Computed values

Experimentally, Re2Al (I4/mmm) has a = 2.98, c = 9.58 Å (powder). We ran PBEsol on Re2Al (I4/mmm) and found that its mass density is 15.69 g/cm³, its average distance from each atom to its closest neighbor is 2.626 Å, its unit-cell parameter a is 2.966 Å, its lattice parameter c is 9.610 Å and its average distance from the Re site to its 14 nearest neighbors is 2.811 Å.
When MgHf$_{2}$Nb (Pmm2) is calculated with PBE, the mass density is 9.351 g/cm³, the average distance from each atom to its closest neighbor is 3.016 Å, the unit-cell parameter a is 3.037 Å, the length of lattice vector b is 4.979 Å, the lattice parameter c is 5.569 Å and the average distance from the Mg site to its 12 nearest neighbors is 3.120 Å.
When NbRe$_{3}$S$_{6}$Se$_{2}$ (P3m1) is calculated with PBE+D3(BJ), the mass density is 7.790 g/cm³, the average distance from each atom to its closest neighbor is 2.427 Å, the unit-cell parameter a is 3.229 Å, the lattice parameter c is 23.64 Å and the average distance from the Re site to its 6 nearest neighbors is 2.441 Å.
We ran PBEsol on FeInO$_{3}$ (R32) (remark: not the ground state) and found that its mass density is 6.343 g/cm³, its average distance from each atom to its closest neighbor is 2.047 Å, its unit-cell parameter a is 5.315 Å, its lattice parameter c is 14.04 Å and its average distance from the In site to its 6 nearest neighbors is 2.184 Å.
When GaAl2Sb3 (P3m1) is calculated with PBE, the mass density is 4.485 g/cm³, the average distance from each atom to its closest neighbor is 2.695 Å, the unit-cell parameter a is 4.403 Å, the lattice parameter c is 10.78 Å and the average distance from the Sb site to its 4 nearest neighbors is 2.696 Å.
We ran r²SCAN on Ti$_{4}$NbN$_{5}$ (R$\bar{3}$m) and found that its mass density is 6.024 g/cm³, its average distance from each atom to its closest neighbor is 2.124 Å, its unit-cell parameter a is 3.013 Å, its lattice parameter c is 37.27 Å and its average distance from the Ti site to its 6 nearest neighbors is 2.121 Å.
We ran PBE on Pb$_{2}$AuTaO$_{6}$ (Fm$\bar{3}$m) and found that its mass density is 10.33 g/cm³, its average distance from each atom to its closest neighbor is 2.193 Å, its unit-cell parameter a is 8.297 Å and its average distance from the Au site to its 6 nearest neighbors is 2.163 Å.
We ran PBE+D3(BJ) on Zn6Bi3BrCl2 (P31m) and found that its mass density is 5.548 g/cm³, its average distance from each atom to its closest neighbor is 2.653 Å, its unit-cell parameter a is 7.856 Å, its lattice parameter c is 6.552 Å and its average distance from the Bi site to its 4 nearest neighbors is 2.644 Å.